First-principles data

MACE-MPA-0 (machine-learned potential) gives NbLiNaO<sub>2</sub> (space group P3m1) an elastic constant C44 of 11.45 GPa.
GGA-PBEsol gives SnCuLi<sub>2</sub> (space group F-43m) (remark: without LO-TO splitting) a highest zone-center phonon of 394 cm⁻¹.
GGA-PBE predicts that Ta2TiAl9 (space group Fmmm) has a volume of 16.0 Å³ per atom.
PET-OMAD-S (machine-learned potential) predicts that Sr2HfPbO6 (space group Fm-3m) (at 5 GPa) has a bulk modulus of 167 GPa.
GGA-PBEsol predicts that GeZrO4 (space group Cmmm) (+2% uniaxial strain along [010]) (remark: without LO-TO splitting) has a highest zone-center phonon of 761 cm⁻¹. As measured, unstrained GeZrO4 (I41/a) has a highest zone-centre phonon of 802 cm⁻¹ (powder, Raman spectroscopy).
GGA-PBEsol predicts that 2H-silicon carbide (ε_[1-100] = +2.4%, uniaxial) has an energy relative to the unstrained cell of 8.600 meV/atom and a uniaxial stress, positive in tension of 11.09 GPa.
PET-OMat-S (machine-learned potential) predicts that ZrMo3Si4 (space group Pmm2) (remark: doubtful: it relaxed to a cell whose proportions differ from the given one's by over 8%) has a shear modulus (Hill average) of 65.15 GPa and a Young's modulus (Hill average) of 172.9 GPa.
PW91 gives Au<sub>2</sub>Ge<sub>2</sub>S<sub>5</sub> (space group P-3m1) (remark: doubtful) a density of states within about 0.2 eV of the Fermi level of 0.520 states/eV per atom.